Simulation summary

HSE03 predicts that AlCa3O (#221) (uniaxial strain ε = -0.5% along [110]) has a near-Fermi-level density of states (DOS, window half-width ≈ 0.2 eV) of 0.544 states/eV per atom.

HSE06 predicts that WAu (Cmme) has a near-Fermi-level density of states (DOS, window half-width ≈ 0.2 eV) of 0.383 states/eV per atom and a mean Fermi speed of 6.250 10⁵ m/s.

TM predicts that Mg2RhAu4 (I4/mmm) has a near-Fermi-level density of states (DOS, window half-width ≈ 0.2 eV) of 0.339 states/eV per atom.

PBEsol predicts that Al3InN3Sb (#156) has a near-Fermi-level density of states (DOS, window half-width ≈ 0.2 eV) of 0.192 states/eV per atom.

LDA predicts that NiZn2Ba (#166) has a near-Fermi-level density of states (DOS, window half-width ≈ 0.2 eV) of 0.654 states/eV per atom and a mean Fermi speed of 4.629 10⁵ m/s.

r²SCAN gives Ag2AuIn (P4/mmm) a near-Fermi-level density of states (DOS, window half-width ≈ 0.2 eV) of 0.272 states/eV per atom, a mean Fermi speed of 12.39 10⁵ m/s, a Voigt–Reuss–Hill shear modulus of 21.08 GPa, a Young's modulus E in the Hill approximation of 59.12 GPa, a C11 of 121.9 GPa and a C12 of 110.8 GPa.

AM05 predicts that Rh2AgZn3 (P4/mmm) has a near-Fermi-level density of states (DOS, window half-width ≈ 0.2 eV) of 0.248 states/eV per atom.

PBEsol+D3(BJ) gives Ga2BaH2 (#164) a near-Fermi-level density of states (DOS, window half-width ≈ 0.2 eV) of 0.049 states/eV per atom.

r²SCAN predicts that LiTe2S (#8) has a near-Fermi-level density of states (DOS, window half-width ≈ 0.2 eV) of 0.319 states/eV per atom, a mean Fermi speed of 3.916 10⁵ m/s, an isotropically averaged Drude plasma energy of 2.446 eV and a ρ0λ averaged over transport directions of 38.38 10⁻¹⁶ Ω m².

MS-B86bl gives PbTi3 (#63) a near-Fermi-level density of states (DOS, window half-width ≈ 0.2 eV) of 0.994 states/eV per atom.

HSE06 gives Ga2CuPd4Sc (#123) a near-Fermi-level density of states (DOS, window half-width ≈ 0.2 eV) of 0.333 states/eV per atom.

r²SCAN predicts that NiGdAs (#194) (at the lattice parameters of LaNiAs) has a near-Fermi-level density of states (DOS, window half-width ≈ 0.2 eV) of 0.384 states/eV per atom, an electron spin polarization in an energy window around EF of 42.81 % and a maximum local spin moment of 7.162 μB.

HSE06 gives InSr5 (#155) (remark: doubtful: the average over energy may be far from the value at the Fermi level itself, and can even change the other way) a near-Fermi-level density of states (DOS, window half-width ≈ 0.2 eV) of 0.998 states/eV per atom.

PBEsol gives Ni3S (#63) a near-Fermi-level density of states (DOS, window half-width ≈ 0.2 eV) of 0.932 states/eV per atom.

AM05 predicts that Al5HfTaTi (#123) has a near-Fermi-level density of states (DOS, window half-width ≈ 0.2 eV) of 0.398 states/eV per atom.

optB88-vdW predicts that MnScAsO (#129) has a near-Fermi-level density of states (DOS, window half-width ≈ 0.2 eV) of 0.362 states/eV per atom, an electron spin polarization in an energy window around EF of -37.23 % and a maximum local spin moment of 1.733 μB.

PBEsol gives NiFeSi8 (#65) a near-Fermi-level density of states (DOS, window half-width ≈ 0.2 eV) of 0.216 states/eV per atom, a Voigt–Reuss–Hill shear modulus of 81.89 GPa, a Young's modulus E in the Hill approximation of 207.3 GPa, a VRH Poisson's ratio of 0.266, a polycrystalline longitudinal elastic wave velocity vl of 7.995 km s⁻¹ and a S-wave velocity of the polycrystalline material of 4.517 km s⁻¹.

optB88-vdW predicts that PtTiSe4 (#164) has a near-Fermi-level density of states (DOS, window half-width ≈ 0.2 eV) of 0.291 states/eV per atom.

LDA predicts that CsCl-type RuV ((110)-plane biaxial strain: +1%) has a near-Fermi-level density of states (DOS, window half-width ≈ 0.2 eV) of 1.689 states/eV per atom and a mean Fermi speed of 2.904 10⁵ m/s.

optB86b-vdW predicts that V2HfC2N (#156) has a near-Fermi-level density of states (DOS, window half-width ≈ 0.2 eV) of 0.381 states/eV per atom.

HSE06 predicts that Hf3Au (Pm-3n) has a near-Fermi-level density of states (DOS, window half-width ≈ 0.2 eV) of 0.692 states/eV per atom.

HSE06 predicts that ordered Sn0.25Ge0.75 (#156) has a near-Fermi-level density of states (DOS, window half-width ≈ 0.2 eV) of 0.020 states/eV per atom.

LDA gives NiNbZrSi3 (#38) a near-Fermi-level density of states (DOS, window half-width ≈ 0.2 eV) of 0.510 states/eV per atom.

Measurements on unstrained Mn2AlB2 (Cmmm) find an ordered moment of 0.71 μB (for Mn, at 1.6 K, by neutron diffraction). PBEsol gives Mn2AlB2 MAB phase (Cmmm) (+2% biaxial strain in the (001) plane) a near-Fermi-level density of states (DOS, window half-width ≈ 0.2 eV) of 0.558 states/eV per atom, an electron spin polarization in an energy window around EF of 15.32 %, a maximum local spin moment of 0.444 μB, an elastic strain energy of 11.62 meV per atom and a direction-averaged in-plane stress σip (positive for tension) of 9.988 GPa.